First-principles data

## AuIn4Sb5 (#44)
PET-OMAD-S (machine-learned potential) results
volume per atom: 33.3 Å³ per atom

## BiAuRb2 (#63)
SG4 results
volume per atom: 38.4 Å³ per atom

## NiRu2 (#164), (0001) in-plane biaxial strain of +2.4%
MS2 results
volume per atom: 13.0 Å³ per atom

## PdNbTi2 (#65)
HSE06 results
volume per atom: 16.4 Å³ per atom

## PbTi3 (#63)
EAM (force field) results
volume per atom: 22.1 Å³ per atom

## Sc3Ga (I4/mmm)
OFR2 results
volume per atom: 20.8 Å³ per atom

## SbGa3Se4TeS (#8)
r²SCAN results
volume per atom: 28.3 Å³ per atom

## Cd3ZnLa2 (#187)
PET-OMat-S (machine-learned potential) results
volume per atom: 26.5 Å³ per atom

## Zr2Hf3S6Se4 (#156), external pressure of 0.5 GPa
rVV10 results
volume per atom: 23.7 Å³ per atom

## HfCa6O8 (#225)
r2SCAN+D3(BJ) results
volume per atom: 14.2 Å³ per atom

## Rb6OTe2 (#164)
SevenNet-l3i5 (machine-learned potential) results
volume per atom: 38.5 Å³ per atom

## Bi2PdBa (#63)
optPBE-vdW results
volume per atom: 32.0 Å³ per atom

## Pb5Se3Te2 (#71), external pressure of 1 GPa
r²SCAN results
volume per atom: 31.0 Å³ per atom

## geikielite (MgTiO3) (R-3)
vdW-DF-cx results
volume per atom: 10.4 Å³ per atom
lab value: volume 10.25 Å³/atom (diffraction)

## HgNa4Sb2 (#166)
r²SCAN results
volume per atom: 33.8 Å³ per atom

## Sc2HfCu (P4/mmm), -0.5% uniaxial strain along [001]
LDA results
volume per atom: 18.5 Å³ per atom

## SrBa (#221)
HISS results
volume per atom: 63.0 Å³ per atom

## SnZnAgRu (#216)
r2SCAN+SOC results
volume per atom: 16.2 Å³ per atom

## Ag2Ca3 (#71)
GGA-PBEsol results
volume per atom: 28.0 Å³ per atom

## Sc2Se (#164)
MS-PBEl results
volume per atom: 23.3 Å³ per atom

## LiNaGa2S4 (I-4)
HSE06 results
remark: doubtful: two programs disagree under PBEsol
volume per atom: 21.8 Å³ per atom

## Ir2CuGa (Fm-3m)
GGA-PBEsol results
volume per atom: 13.2 Å³ per atom

## PtNiPd4Ru2Ge4 (#121)
r²SCAN results
volume per atom: 15.1 Å³ per atom

## InScLa2O (#123)
GGA-PBEsol results
volume per atom: 22.8 Å³ per atom